According to HISS, a two-dimensional (2D) nanosheet of Ag1 In1 P2 Se6 in P3̄1c (layer count 1) has a theoretical smallest direct gap of 2.560 eV and a hole mass (harmonic mean over directions) of 0.570 m_e.
At the DFT (PBEsol) level, the As1 B3 P1 Sb1 (010) surface in Cm (film thickness 6.8 Å) shows a theoretical smallest direct gap of 0.647 eV.
At the HSE06+D3(BJ) level, a two-dimensional (2D) nanosheet of H1 I1 Se1 Zr1 in R3m (2-layer slab) shows a theoretical smallest direct gap of 1.042 eV.
According to HSEsol, the (11-20) surface of Pb2SeTe in R3m (6.5 Å film) has a theoretical smallest direct gap of 1.525 eV. When bulk PbSe0.5Te0.5 (alloy, Fm-3m) is measured, the band gap is 0.3 eV (300 K, optical gap).
At the HSE06 hybrid DFT level, the Br1 Cs1 I2 (001) surface in Pnma (film thickness 9.7 Å) shows a theoretical smallest direct gap of 3.103 eV.
At the HISS level, Rb3Li2I5 in Immm shows a theoretical smallest direct gap of 4.818 eV and a hole mass (harmonic mean over directions) of 0.954 m_e.
According to HSE12s, Se1 Te3 W2 in Pmc2₁ has a theoretical smallest direct gap of 1.216 eV.
At the DFT (PBEsol) level, Br6 Pb1 Rb1 Tl1 in P312 shows a theoretical smallest direct gap of 1.647 eV.
According to HSE06 hybrid DFT, the Mg3 N2 (112̄0) surface in R3̄c (film thickness 8.1 Å) has a theoretical smallest direct gap of 1.262 eV. Experimentally, bulk Mg3 N2 (Ia-3) has a band gap of 2.8 eV.
At the HSE06 hybrid DFT level, Bi2 Mg1 O4 in C2/m shows a theoretical smallest direct gap of 3.784 eV.
According to HISS+SOC, the Ag1 Ga1 Te2 (010) surface in P2₁/c (film thickness 8.2 Å) has a theoretical smallest direct gap of 2.206 eV. Experimentally, bulk Ag1 Ga1 Te2 (I-42d) has a band gap of 1.32 eV.
According to GLLB-SC, a two-dimensional (2D) nanosheet of S4 Se2 Sn3 in C2/m (2-layer slab) has a theoretical smallest direct gap of 1.828 eV.
According to HSE06 hybrid DFT, the (001) surface of PbF3 in Fm-3m (18.0 Å film) has a theoretical smallest direct gap of 4.053 eV.
At the HISS+SOC level, the Ag2 Se3 Si1 (010) surface in P2₁/c (film thickness 6.9 Å) shows a theoretical smallest direct gap of 2.642 eV.
According to DFT (PBEsol), Hg1 I2 Pb2 S2 in C2/m has a theoretical smallest direct gap of 2.054 eV.
According to HSE06 hybrid DFT, the (010) surface of Rh2O3 in Pbcn (7.7 Å film) has a theoretical smallest direct gap of 0.864 eV. As measured, bulk Rh2O3 (III, Pbca) has a band gap of 1.2 eV.
At the HSE06 hybrid DFT level, Cu2 S4 Si1 Sr1 in I4̄2m shows a theoretical smallest direct gap of 2.618 eV. As measured, Cu2 S4 Si1 Sr1 (P31) has a smallest direct gap of 3.4 eV (powder, diffuse reflectance).
According to r2SCAN meta-GGA, Ag1 Cd2 Ga1 S4 in I4̄2m has a theoretical smallest direct gap of 1.452 eV. Measurements on Ag1 Cd2 Ga1 S4 (Pmn21) find a band gap of 2.28 eV (single crystal, 297 K, optical absorption edge).
At the HSEsol level, a (11-20) film of HgZnS2 (about 8 Å thick (on the ordered crystal's own axes), with Se for the outermost S) shows a theoretical smallest direct gap of 2.294 eV.
At the HSE06 hybrid DFT level, LaBrI2 in P21/m shows a theoretical smallest direct gap of 3.456 eV.
At the DFT (PBEsol) level, the Al2 As2 B1 P1 (112̄0) surface in P3m1 (film thickness 9.4 Å) shows a theoretical smallest direct gap of 0.716 eV.
According to r²SCAN+D3(BJ)-ATM, Sc2 Se3 in P2₁/m has a theoretical smallest direct gap of 1.304 eV. When Sc2 Se3 (Fddd) is measured, the band gap is 2.13 eV.
According to DFT (PBEsol), the (11-20) surface of Cd4Se3Te in R3m (10.9 Å film) has a theoretical smallest direct gap of 1.138 eV.
At the HSE06 hybrid DFT level, the H1 N1 Sr2 (112̄0) surface in R3̄m (film thickness 13.2 Å) shows a theoretical smallest direct gap of 1.626 eV.
According to HSE06 hybrid DFT, LuBiO4 in P21/c has a theoretical smallest direct gap of 2.072 eV.
According to r²SCAN+rVV10, the Pb3 Se2 Te1 (101̄0) surface in P3̄m1 (film thickness 11.4 Å) has a theoretical smallest direct gap of 1.085 eV.
At the HISS level, a two-dimensional (2D) nanosheet of H2 O6 P2 Zr1 in P3̄ (layer count 1) shows a theoretical smallest direct gap of 7.601 eV and a hole mass (harmonic mean over directions) of 5.065 m_e.
According to GW (G0W0@r²SCAN), the (100) surface of InAl2P2Sb in I-4m2 (6.2 Å film) has a theoretical smallest direct gap of 1.701 eV.
At the HSE06 hybrid DFT level, the Cd3 Mg2 S5 (112̄0) surface in R3̄m (film thickness 5.6 Å) shows a theoretical smallest direct gap of 0.453 eV.
According to r2SCAN meta-GGA, Al1 Pd2 Sb1 Zr2 in I4̄2d has a theoretical smallest direct gap of 0.690 eV.
According to HSE06 hybrid DFT, the Al2 Ba1 Te4 (100) surface in P4/nbm (film thickness 12.7 Å) has a theoretical smallest direct gap of 2.677 eV.
According to r2SCAN meta-GGA, the Al5 As2 P2 Sb1 (010) surface in Cm (film thickness 6.0 Å) has a theoretical smallest direct gap of 0.716 eV.